DFT results

crystal & symmetry & experimental value & theory & remark & ΔHf [eV per atom] \\
\hline
In2Ga2AlN5 & I-4m2 & - & DFT-LDA & doubtful: it includes the strain energy of another functional's geometry & -0.70 \\
Cl2 Te2 Zr1 & C2/m, No. 12 & - & r²SCAN+D3(BJ) & - & -1.36 \\
Au2 Mo1 Nb2 & I4/mmm, No. 139 & - & r²SCAN-L & - & -0.14 \\
ordered Mg₀.₇₅Hg₀.₂₅S & Cmmm, No. 65 & - & PET-OMat-S (machine-learned potential) & - & -1.01 \\
Cl6 In2 Na1 Sc1 & R3, No. 146 & - & HSE & - & -1.69 \\
In2 O7 Si2 & P2₁/c, No. 14 & - & r²SCAN & - & -2.51 \\
KLi4CuO2Se & P4/mmm & - & HSE & - & -1.27 \\
In3Ga2Bi2 & C2/m & - & DFT-LDA & - & 0.06 \\
S6 Se1 Te1 Zn8 & Pm, No. 6 & - & r²SCAN & - & -0.90 \\
Ga1 Ti2 & P6̄2m, No. 189 & Ga1 Ti2 (P63/mmc): formation enthalpy = -0.404 eV per atom (give or take 0.015, by high-temperature direct synthesis calorimetry) & GGA-PBEsol & - & -0.32 \\
C1 Ge1 W2 & R3m, No. 160 & - & GGA-PBEsol & - & 0.12 \\
Cl4 Pd1 & I4₁md, No. 109 & - & r²SCAN & - & -0.40 \\
B1 Ba1 K1 O3 & C2/m, No. 12 & - & r²SCAN & - & -2.69 \\
CaSb2O6 & C2/m & - & HSE & - & -1.79 \\
Ca3MgO & Pm-3m & - & MS0 & - & -1.19 \\
N2 S1 Zr2 & I4/mmm, No. 139 & - & GGA-PBEsol & - & -1.58 \\